{"compound": "CoAl₂O₄ spinel", "system": "+2.4% (001) biaxial strain", "method": "DFT (PBE)", "largest on-site spin moment [μ_B]": 2.679, "measured": "unstrained CoAl2O4 (spinel, Fd-3m): ordered moment 1.9 μB (for Co, 3 K, neutron powder diffraction)"}
{"compound": "Sb₂SSeTe", "system": "two-dimensional structure, strained +4.5% along both in-plane axes", "method": "HSE06@PBE", "remark": "doubtful", "electron affinity [eV]": 4.6}
{"compound": "Cu4PdNiSn2", "space_group": "Pmm2", "method": "DFT (PBEsol)", "V/N [Å^3/atom]": 14}
{"compound": "tetragonal CuO", "space_group": "No. 131", "method": "DFT (PBE)", "V/N [Å^3/atom]": 11, "measured": "CuO (C2/c): volume 9.85 Å³/atom (diffraction)"}